DFT-LDA gives trigonal CaGaGeH [P3m1] an average volume per atom of 16.3 Å^3/atom. As measured, CaGaGeH (P3m1) has a volume of 17.90 Å³/atom (diffraction).
SevenNet-l3i5 (machine-learned potential) predicts that monoclinic CdMnSeTe [Cm] (-0.5% equibiaxial strain in (001)) has an average volume per atom of 30.5 Å^3/atom.